Calculated properties

Task: estimate the mTASK result for Tl$_{3}$Ga$_{3}$S$_{3}$Te$_{2}$Se (P31m) (remark: doubtful).
Answer: directional harmonic mean hole mass ⟨1/m$_{h}$*⟩⁻¹ 0.304 m_e

Task: estimate the DFT (LDA) result for Cs$_{2}$CaI$_{4}$ (I4/mmm).
Answer: V/N 46.6 A^3/atom

Task: estimate the PET-MAD-S 1.6 (machine-learned potential) result for Pb$_{2}$Zn$_{2}$BiSbF$_{2}$ (P4mm).
Answer: second-order elastic constant C$_{11}$ 88.38 GPa, second-order elastic constant C$_{12}$ 28.79 GPa, second-order elastic constant C$_{13}$ 35.08 GPa, second-order elastic constant C$_{33}$ 58.36 GPa and second-order elastic constant C$_{44}$ -7.00 GPa

Q: What does DFT (r2SCAN) give for NiGeN$_{2}$ (P6$_{3}$/mmc)?
A: The density ρ is 6.442 g cm⁻³, the nearest-neighbor distance averaged over all atoms is 1.899 Å, the a-axis length is 2.890 Å, the lattice parameter c is 11.36 Å and the avg. NN distance at the Ni site (6 neighbors) is 1.919 Å.

Q: What does DFT-PBEsol give for Ca$_{4}$Sn$_{6}$AlZn (P1)?
A: The V/N is 25.6 A^3/atom.

Q: What does DFT-PBEsol give for Na$_{3}$SrCa$_{2}$AsSb$_{2}$ (Amm2)?
A: The aggregate compressional wave velocity V$_{P}$ is 4.308 km/s, the transverse wave speed c$_{T}$ in a polycrystalline solid is 2.610 km/s and the Debye temperature (elastic) is 283.9 K.

Q: What does PET-OMat-S (machine-learned potential) give for Zr$_{2}$ZnSi$_{2}$ (C2/c)?
A: The lowest q = 0 optical phonon frequency ν$_{opt}$ (minus sign if imaginary) is 106.3 cm^-1.

Q: What does r²SCAN+D3(BJ) give for dehydroxylated pyrophyllite (Al$_{2}$Si$_{4}$O$_{11}$) (P$\bar{1}$) (-1.5% strain applied along the [010] axis)?
A: The lowest q = 0 optical phonon frequency ν$_{opt}$ (minus sign if imaginary) is 62.36 cm^-1.

Q: What does r²SCAN+SOC give for Ti$_{3}$Ta$_{3}$Al$_{2}$C$_{4}$ (P$\bar{3}$m1)?
A: The formation energy is -0.81 eV atom⁻¹.

Task: estimate the DFT-PBEsol result for Fe$_{3}$Co$_{4}$Ga (P4/mmm).
Answer: near-Fermi-level density of states (DOS, window half-width ≈ 0.2 eV) 0.546 states/eV per atom, spin polarization around the Fermi energy -35.18 % and largest atomic spin magnetic moment 2.801 μ_B

Q: What does SevenNet-l3i5 (machine-learned potential) give for MnGa$_{2}$S$_{2}$Se$_{2}$ (P1)?
A: The formation energy is -0.63 eV atom⁻¹.

Q: What does hybrid DFT (HSE06) give for CaSrF2 (R-3m)?
A: The near-Fermi-level density of states (DOS, window half-width ≈ 0.2 eV) is 0.317 states/eV per atom, the ⟨v$_{F}$⟩ is 2.891 10⁵ m/s, the shear modulus (VRH average) is 15.00 GPa, the Young's modulus (Voigt–Reuss–Hill average) is 40.04 GPa, the second-order elastic constant C$_{11}$ is 58.12 GPa and the second-order elastic constant C$_{12}$ is 37.67 GPa.

Q: What does RS-DDH give for SrCaO$_{2}$ (P4/nmm) ((2+2) SL)?
A: The calculated bandgap energy is 5.79 eV.

Task: estimate the DFT-PBEsol result for Ca$_{4}$LaYSe$_{6}$ (C2/m).
Answer: near-Fermi-level density of states (DOS, window half-width ≈ 0.4 eV) 0.266 states/eV per atom, shear modulus (VRH average) 37.19 GPa, Young's modulus (Voigt–Reuss–Hill average) 92.55 GPa, highest Γ-point phonon frequency of the simulation cell 241.8 cm^-1, alloy formation enthalpy from the P$\bar{3}$m1 parent compounds Ca$_{2}$LaSe$_{3}$ and Ca$_{2}$YSe$_{3}$ 3.812 meV per atom and Poisson's ratio from the Hill-averaged bulk and shear moduli 0.244

Task: estimate the hybrid DFT (HSE06) result for CuCdAlS$_{3}$ (Cm) ((001) in-plane biaxial strain of +1%).
Answer: V/N 20.9 A^3/atom

Task: estimate the RS-DDH result for LaOH (R-3m).
Answer: calculated minimum direct band gap 5.437 eV

Task: estimate the DFT (r2SCAN) result for Ta$_{6}$GeSi$_{2}$ (P$\bar{6}$2m).
Answer: V/N 16.5 A^3/atom

Q: What does MS1 give for ZrAl$_{2}$Ge (I4/mmm)?
A: The near-Fermi-level density of states (DOS, window half-width ≈ 0.2 eV) is 0.393 states/eV per atom and the ⟨v$_{F}$⟩ is 5.325 10⁵ m/s.

Q: What does SG4 give for BaCa$_{3}$Se$_{4}$ (P4/mmm) (at 8 GPa)?
A: The V/N is 24.8 A^3/atom.

Task: estimate the HISS result for HfPt$_{2}$S$_{5}$Se (P3m1).
Answer: calculated bandgap energy 0.90 eV

Q: What does DFT-PBEsol give for Ti$_{5}$NbC$_{2}$N$_{4}$ (Amm2)?
A: The near-Fermi-level density of states (DOS, window half-width ≈ 0.4 eV) is 0.422 states/eV per atom, the shear modulus (VRH average) is 90.26 GPa, the Young's modulus (Voigt–Reuss–Hill average) is 239.6 GPa, the Poisson's ratio from the Hill-averaged bulk and shear moduli is 0.328, the aggregate compressional wave velocity V$_{P}$ is 8.045 km/s and the transverse wave speed c$_{T}$ in a polycrystalline solid is 4.074 km/s.

Q: What does OFR2 give for SrZnInCdGa (C2)?
A: The near-Fermi-level density of states (DOS, window half-width ≈ 0.4 eV) is 0.409 states/eV per atom and the alloy formation enthalpy from the Imm2 parent compounds SrZnInGa$_{2}$ and SrZnInCd$_{2}$ is 34.38 meV per atom.

Q: What does SG4 give for ZrNbCGa (P$\bar{3}$m1)?
A: The formation energy is -0.72 eV atom⁻¹.

Task: estimate the r²SCAN+D3(BJ) result for BiGa$_{3}$Se$_{6}$ (Pm).
Answer: V/N 25.6 A^3/atom

Task: estimate the hybrid DFT (HSE06) result for PtMg$_{2}$ (Fm$\bar{3}$m).
Answer: V/N 20.3 A^3/atom

Q: What does HISS give for MgNi$_{2}$Ga (P4/mmm) (in the unit cell of MgPd$_{2}$Ga) (remark: doubtful: it relaxed to a cell whose proportions differ from the given one's by over 8%)?
A: The calculated bandgap energy is 0.00 eV.

Experimentally, Ce2BiO2 (I4/mmm) has a = 4.034 Å (powder).
Task: estimate the DFT-PBEsol result for Ce$_{2}$BiO$_{2}$ (I4/mmm).
Answer: density ρ 8.559 g cm⁻³, nearest-neighbor distance averaged over all atoms 2.544 Å, a-axis length 3.976 Å, lattice parameter c 12.79 Å and avg. NN distance at the Ce site (4 neighbors) 2.315 Å

Task: estimate the DFT (r2SCAN) result for Ti2Au2In3Ga (Fmmm).
Answer: near-Fermi-level density of states (DOS, window half-width ≈ 0.4 eV) 0.510 states/eV per atom, highest Γ-point phonon frequency of the simulation cell 249.1 cm^-1 and alloy formation enthalpy from the P4/mmm parent compounds TiAuIn$_{2}$ and TiAuGa$_{2}$ 26.18 meV per atom

Task: estimate the DFT (LDA) result for BAl$_{6}$P$_{6}$As (R3m).
Answer: CBM effective mass 0.22 m_e

Task: estimate the SevenNet-0+D3(BJ) (machine-learned potential) result for In$_{4}$SeS$_{3}$ (Pm).
Answer: formation energy -0.57 eV atom⁻¹

Q: What does DFT (LDA) give for Al$_{2}$Ru (Pmmm)?
A: The near-Fermi-level density of states (DOS, window half-width ≈ 0.2 eV) is 0.191 states/eV per atom.

Q: What does DFT (r2SCAN) give for Ba$_{2}$TlSbO$_{6}$ (I4/m)?
A: The V/N is 14.9 A^3/atom.